Calculated properties

Q: What does PBE+D3(BJ) give for monoclinic ordered ReSe0.75Te1.25 (space group Pm)?
A: The ΔHf is -0.04 eV per atom.

Q: What does PBE+D3 give for chalcopyrite zinc tin arsenide?
A: The bulk elastic modulus is 60 GPa.

Q: What does MACE-MPA-0 (machine-learned potential) give for Li2SbNbO6 (space group R-3)?
A: The bulk elastic modulus is 132 GPa.

Q: What does MACE-MPA-0 (machine-learned potential) give for cubic BaCl2 (space group Fm-3m) (+1.5% uniaxial strain along [001])?
A: The volume per atom is 34.4 Å³ per atom.
In experiments on unstrained BaCl2 (Fm-3m), the volume is 32.95 Å³/atom (diffraction).

Q: What does SevenNet-0 (machine-learned potential) give for Sn2GeSiO8 (space group Cmm2)?
A: The volume per atom is 10.7 Å³ per atom.

Q: What does LDA give for rhombohedral Sn3PO4F3 (space group R3) (-1% biaxial strain in the (0001) plane) (remark: doubtful)?
A: The average electron effective mass is 1.21 m₀.

Q: What does HSEsol give for 4H-silicon carbide (space group P63mc) (started as P63mc)?
A: The calculated band-gap energy is 3.10 eV.
In the lab, it shows a band gap of 3.23 eV (4H, indirect).

Q: What does PBE give for orthorhombic barium monogermanide (space group Cmcm)?
A: The volume per atom is 33.8 Å³ per atom.
Experimentally, it has a volume of 32.45 Å³/atom (diffraction).

Q: What does MACE-MPA-0 (machine-learned potential) give for trigonal ordered ZnS0.875Se0.125 (space group P3m1) (-1.5% biaxial strain in the (0001) plane)?
A: The strain energy per atom is 4.286 meV/atom and the average in-plane stress (tensile positive) is -2.268 GPa.

Task: estimate the PBE result for a free-standing 2D crystal of Fe2AsCl (+1.6% uniaxial strain along a shortest lattice vector) (remark: doubtful).
Answer: work function φ 5.21 eV

Q: What does PBEsol give for D03 triiron silicide (remark: doubtful: it includes the strain energy of another functional's geometry)?
A: The ΔHf is -0.37 eV per atom.
In the lab, it shows a formation enthalpy of -93.8 kJ/mol (298 K).

Q: What does PBEsol give for orthorhombic LaYAl2O6 (space group Imm2)?
A: The average electron effective mass is 0.78 m₀.

Q: What does LDA give for monoclinic SnGe2O6 (space group C2/c) (-0.5% biaxial strain in the (001) plane)?
A: The calculated band-gap energy is 2.21 eV.

Task: estimate the PBE+D4 result for rhombohedral GaAlNSb (space group R3m) (remark: doubtful: the k-mesh, or the interpolation on it, may be too coarse).
Answer: density of states within about 0.2 eV of the Fermi energy 0.223 states/eV per atom and mean Fermi speed 9.899 10⁵ m/s

Task: estimate the PBEsol result for orthorhombic strontium hafnate (space group Imma) (+0.5% uniaxial strain along [100]).
Answer: strain energy per atom 0.215 meV/atom and σ_uniaxial (tensile > 0) 1.214 GPa

Task: estimate the LDA result for tetragonal Cd4ZnS3Te2 (space group I4mm).
Answer: D_calc 6.607 g/cm^3, mean distance to the closest neighbouring atom 2.575 Å, cell parameter a 3.963 Å, unit cell dimension c 27.73 Å and average of the 5 shortest interatomic distances from the Zn site 2.700 Å